Computed values

1. HgS (space group P6_3mc, No. 186), (10-10) facet, 3.6 Å thick layer: LDA calculated direct gap E_g,dir 0.676 eV; vs observed: bulk HgS (α (cinnabar), P3121): band gap 2.03 eV (298 K, direct)
2. chalcopyrite CdSnAs2 (space group I-42d), (110) surface, 6.5 Å film: HSE06 calculated direct gap E_g,dir 1.038 eV; vs observed: bulk CdSnAs2 (chalcopyrite, I-42d): band gap 0.26 eV (0 K)
3. B2NP (space group R3m, No. 160): HSE03 calculated direct gap E_g,dir 2.098 eV
4. wurtzite ZnSe (space group P6_3mc, No. 186): PBEsol calculated direct gap E_g,dir 1.284 eV; vs observed: band gap 2.8 eV (wurtzite, 300 K, direct)
5. trirutile Li2TiF6: PBEsol calculated direct gap E_g,dir 4.679 eV
6. InGaNAs, film with its surfaces parallel to the (11-20) planes, ca. 7 Å thick, in the ordered crystal's own setting, outermost As sites occupied by P: HSEsol calculated direct gap E_g,dir 0.585 eV
7. zinc-blende AlAs (space group F-43m), (110) surface, 18.1 Å film: PBEsol calculated direct gap E_g,dir 1.473 eV; vs observed: bulk AlAs (F-43m): smallest direct gap 3.13 eV (Γ point)
8. SnGe2Te3 (space group Cm, No. 8), (010) facet, 4.3 Å thick layer: PBE calculated direct gap E_g,dir 0.693 eV
9. AgHF2 (space group R-3m), (10-10) surface, 8.9 Å film: HSE06 calculated direct gap E_g,dir 2.725 eV
10. Ga2InAsSb2 (space group P3m1, No. 156), (11-20) facet, 4.3 Å thick layer: PBEsol calculated direct gap E_g,dir 1.380 eV
11. 2H-SnS2 (space group P-3m1), sheet, 3 layers: B3LYP calculated direct gap E_g,dir 2.910 eV; vs observed: bulk SnS2 (P-3m1): smallest direct gap 2.88 eV (optical measurement)
12. rock-salt CaSe (space group Fm-3m, No. 225), (110) facet, 6.2 Å thick layer: PBE0@PBE calculated direct gap E_g,dir 2.886 eV; vs observed: bulk CaSe (Fm-3m): smallest direct gap 4.9 eV (at an unstated temperature)
13. SnPtS4 (space group C2/m, No. 12): LDA calculated direct gap E_g,dir 1.170 eV
14. Al4P2AsSb (space group R3m, No. 160), (11-20) facet, 4.1 Å thick layer: revTPSS calculated direct gap E_g,dir 2.095 eV
15. InGaSSe (space group R3m, No. 160), nanosheet, 2-layer stack: rev-vdW-DF2 calculated direct gap E_g,dir 1.124 eV
16. Hg2ZnS2Se (space group P3m1, No. 156), (11-20) facet, 8.3 Å thick layer: HSE06 calculated direct gap E_g,dir 1.805 eV